DFT results

## MoWNb₂Se₈ (Imm2, no. 44), biaxial ε∥ = +1%, (010) plane
GFN1-xTB (tight binding) results
mean density of states in a window of roughly ±0.4 eV centred on EF: 0.542 states/eV per atom
strain energy: 1.723 meV per atom
direction-averaged in-plane stress σip (positive for tension): 1.406 GPa

## sodium nitrite (Imm2, no. 44), strained +3% in shear between [001] and [100]
PBEsol results
remark: without LO-TO splitting
highest-frequency Γ mode without LO–TO splitting: 1343 1/cm
expt.: unstrained NaNO2 (ferroelectric, Imm2): highest zone-centre phonon 1320 cm⁻¹ (298 K, nu1 internal mode, A1; only TO frequencies listed)

## TiFe₂SrO₆ (P4/mmm, no. 123)
LDA results
remark: doubtful
net spin moment: 0.49 Bohr magnetons per atom

## hexagonal VBaSe₃, +3% biaxial (0001) strain at constant perpendicular cell length
MACE-MPA-0 (machine-learned potential) results
strain energy: 11.35 meV per atom
direction-averaged in-plane stress σip (positive for tension): 2.248 GPa

## Bi₂Sb₂S₃Te₃ (Cm, no. 8)
HSE06@PBE results
calculated bandgap: 0.95 eV

## PbCo₃MnSi₃ (R3, no. 146)
PBEsol results
mean density of states in a window of roughly ±0.2 eV centred on EF: 0.587 states/eV per atom
spin polarization P close to the Fermi level: -59.71 %
maximum local spin moment: 1.477 μB

## ScInPI (P4mm, no. 99)
r²SCAN results
mean density of states in a window of roughly ±0.2 eV centred on EF: 0.064 states/eV per atom

## Nb₄CN₂ (I4/mmm, no. 139), biaxial ε∥ = +0.75%, (001) plane
PBE results
volume: 12.4 Å³/atom

## SnGeSi₂Se₈ (Pmmm, no. 47)
MACE-MPA-0 (machine-learned potential) results
volume: 24.2 Å³/atom

## CdMgTe₂ (I4̄2d, no. 122)
MACE-MPA-0 (machine-learned potential) results
Hill shear modulus: 11.87 GPa
Hill Young's modulus EH: 31.76 GPa
elastic tensor component C11: 42.14 GPa
elastic tensor component C12: 27.95 GPa
elastic tensor component C13: 28.11 GPa
elastic tensor component C33: 41.29 GPa

## hafnium silicon telluride (P4/nmm, no. 129), -1.5% [110] uniaxial strain
PBE+D3(BJ) results
⟨ε⊥⟩: 0.658 %

## CuCoMo₆ (Pm3̄, no. 200)
LDA results
mean density of states in a window of roughly ±0.2 eV centred on EF: 1.219 states/eV per atom

## sinoite (disilicon dinitride oxide), +1% [100] uniaxial strain
BLYP+D3 results
me*: 0.53 m0

## NaMn5O8 (Pmna)
PBE+U results
volume: 11.5 Å³/atom

## CoFe₄ (I4/mmm, no. 139)
PET-OMat-S (machine-learned potential) results
volume: 11.5 Å³/atom

## NiCr2O4 (Fd-3m)
r²SCAN results
mean density of states in a window of roughly ±0.4 eV centred on EF: 0.467 states/eV per atom
spin polarization P close to the Fermi level: 100 %
maximum local spin moment: 2.813 μB
expt.: NiCr2O4 (Fddd): ordered moment 1.83 μB (for Ni, 2 K, neutron powder diffraction)

## LiSbZr₂O₆ (P4/mmm, no. 123)
AM05 results
volume: 13.6 Å³/atom

## chalcopyrite zinc germanium diarsenide (I4̄2d, no. 122), biaxial ε∥ = +3%, (001) plane
r²SCAN results
εzz (z normal to the (001) plane): -2.863 %

## InH2F (P4/mmm)
PBEsol results
volume: 15.1 Å³/atom

## copper indium ditelluride (P4/mmm, no. 123)
PBE results
mass density: 6.920 g/cm3
average nearest-neighbor distance: 2.942 Å
cell parameter a: 4.205 Å
unit cell dimension c: 5.883 Å
smallest separation between any copper atom and another atom: 2.942 Å
expt.: CuInTe2 (chalcopyrite, I-42d): density 6.1 g/cm³

## HgMgSe₂ (P4̄m2, no. 115)
PBE0 results
calculated bandgap: 2.06 eV

## SnAl₄O₈ (C2/m, no. 12), biaxial ε∥ = +1.5%, (001) plane
SevenNet-0 (machine-learned potential) results
volume: 11.1 Å³/atom

## Al₄Ga₃PAs₆ (Cm, no. 8)
HSE06@PBE results
calculated minimum vertical band gap: 1.928 eV

## AlCo2Ni (P21/m)
PET-OMat-S (machine-learned potential) results
Hill shear modulus: 77.62 GPa
Hill Young's modulus EH: 200.4 GPa
Poisson's ratio (Hill): 0.291
polycrystalline P-wave velocity: 5.983 km/s
vt (polycrystal): 3.249 km/s
Debye temperature ΘD from the average sound velocity: 478.2 K